First-principles data

Zn3O2S (Cc)
functional: r2SCAN+rVV10
energy of formation: -1.37 eV/atom

Sr3NiO4 (Pmmn)
functional: r2SCAN+U
calculated least direct gap: 1.46 eV

CuFeNbO6 (P222)
functional: r2SCAN+U
calculated band gap: 0.26 eV

Ti5MnSb3 (P63/mcm), (11-20)-oriented surface
functional: r2SCAN meta-GGA
surface energy: 1.30 J/m2

Cu5FeGa4Rh2O13 (P-6m2)
functional: r2SCAN+U+rVV10
remark: the magnetic order is undecided
net moment: 0.00 μB/atom

Pd7B3 (P63mc)
functional: r2SCAN meta-GGA
shear modulus: 56 GPa
Young's modulus: 152 GPa

tetragonal pentamolybdenum trisilicide (I4/mcm)
functional: r2SCAN meta-GGA
bulk modulus: 256 GPa
lab value: bulk modulus 242 GPa (single crystal, average of single-crystal elastic constants)

Fe3GaO4F4 (Pm)
functional: r2SCAN+U
shear modulus: 66 GPa
Young's modulus: 172 GPa